With rVV10, we obtain for MnTe₂S₆ [C2/m, #12] a total magnetic moment per atom of 0.33 Bohr magnetons per atom.
Calculations on IrGe [Pnma, #62] with DFT-PBEsol yield a mean atomic volume of 15.4 A^3/atom. When IrGe (Pnma) is measured, the volume is 15.37 Å³/atom (diffraction).
With PET-OMat-S (machine-learned potential), we obtain for AgAu₂Sn [Cmc2₁, #36] a formation energy of -0.05 eV per atom.
Calculations on AgAl₃ [P4/nmm, #129] with mBEEF yield a density of states within about 0.2 eV of the Fermi energy of 0.339 states/eV per atom.